First-principles data

When GeNbSiTi (Pmm2) (-1% equibiaxial strain in (001)) is calculated with PBE, the calculated E_gap is 0.00 eV.

In the lab, AgSc (Pm-3m) shows a volume of 19.86 Å³/atom (diffraction). When CsCl-type AgSc is calculated with PBEsol, the mean atomic volume is 19.3 A^3/atom.

When the tantalum niobium carbide TaNbC₂ (P-6) is calculated with optB88-vdW, the density of states within about 0.4 eV of the Fermi energy is 0.584 states/eV per atom.

We ran AM05 on Pb₅STe₄ (I4/mmm) ((001) in-plane biaxial strain of +2%, no out-of-plane cell relaxation) and found that its CBM effective mass is 0.19 mₑ.

We ran r2SCAN on CsCl-type RuSi and found that its mean atomic volume is 12.4 A^3/atom.

When the Mg-Cu-Zn compound MgCuZn₂ (Fm-3m) is calculated with PBEsol (remark: without LO-TO splitting), the top zone-centre optical mode is 284 cm⁻¹.

When Hg2SeTe (R-3m) is calculated with MACE-MPA-0 (machine-learned potential), the formation energy from the elements is -0.05 eV atom⁻¹.

We ran MACE-MPA-0 (machine-learned potential) on SeTeZn₂ (P3m1) and found that its mean atomic volume is 26.7 A^3/atom.

When GaAlN2 (P3m1) (P3m1 order with 17% unlike pairs) is calculated with r2SCAN (remark: doubtful: it includes the strain energy of another functional's geometry), the total energy with respect to the P3m1 configuration with 33% unlike-atom pairs is 0.013 meV/atom.

We ran PBEsol on a 2D form of STeW (remark: doubtful) and found that its ionization energy is 4.41 eV.

We ran PET-MAD-S 1.6 (machine-learned potential) on the tantalum selenide Ta₂Se₅ (I4/mmm) and found that its formation energy from the elements is -0.30 eV atom⁻¹.

When the tantalum tin sulfide Ta₃SnS₆ (P6₃/mcm) is calculated with MACE-MPA-0 (machine-learned potential), the mean atomic volume is 21.6 A^3/atom.

We ran PBEsol on Nb4VN5 (P-6m2) (-1% biaxial strain in the (0001) plane) and found that its mean atomic volume is 10.1 A^3/atom.

We ran PBEsol on the potassium tantalum niobium oxide K₂TaNbO₆ (P4mm) and found that its formation energy from the elements is -2.67 eV atom⁻¹.

We ran rSCAN on GePt₆Si₂ (P-6) (+3% equibiaxial strain in (0001)) and found that its density of states within about 0.2 eV of the Fermi energy is 0.185 states/eV per atom.

We ran PBE on the lithium gold rhenium oxide LiAuRe₂O₈ (I-4) and found that its CBM effective mass is 0.76 mₑ.

When the lanthanum lutetium aluminum oxide LaLuAl₂O₆ (I-42m) is calculated with AM05, the hole eff. mass (directional harmonic avg.) is 1.003 mₑ.

When Li2Nb4O11 (C2/m) is calculated with PBEsol (remark: doubtful), the hole eff. mass (directional harmonic avg.) is 2.429 mₑ.

Experiment gives CaMgSi (Pnma) a band gap of 0.26 eV (photoemission). When the calcium magnesium silicide CaMgSi (P4/nmm) is calculated with PBEsol, the calculated E_gap is 0.00 eV.

When rock-salt ScN (Fm-3m) (+2.4% biaxial strain in the (001) plane, other dimensions held) is calculated with PET-MAD-S 1.6 (machine-learned potential), the lowest optical-branch frequency at the BZ center (negative for an imaginary mode) is 295.0 cm⁻¹.

When the sodium nickel fluoride Na₂NiF₆ (Fm-3m) is calculated with PBE, the G_Hill is 13.85 GPa, the VRH-averaged elastic modulus E is 35.73 GPa, the elastic modulus C11 is 45.59 GPa, the elastic modulus C12 is 19.80 GPa and the elastic modulus C44 is 14.52 GPa.

When CoRh (Cmcm) is calculated with PET-OMat-S (machine-learned potential) (remark: not the ground state; without LO-TO splitting), the top zone-centre optical mode is 289 cm⁻¹.

When CCr₂GeSm (Cmcm) is calculated with PBE (remark: 4f levels left out), the calculated band gap on the k-point mesh, which may exceed the true gap (0 if below 0.1 eV) is 0.00 eV.

When AgGaSSe (Cc) is calculated with PBEsol, the CBM effective mass is 0.09 mₑ.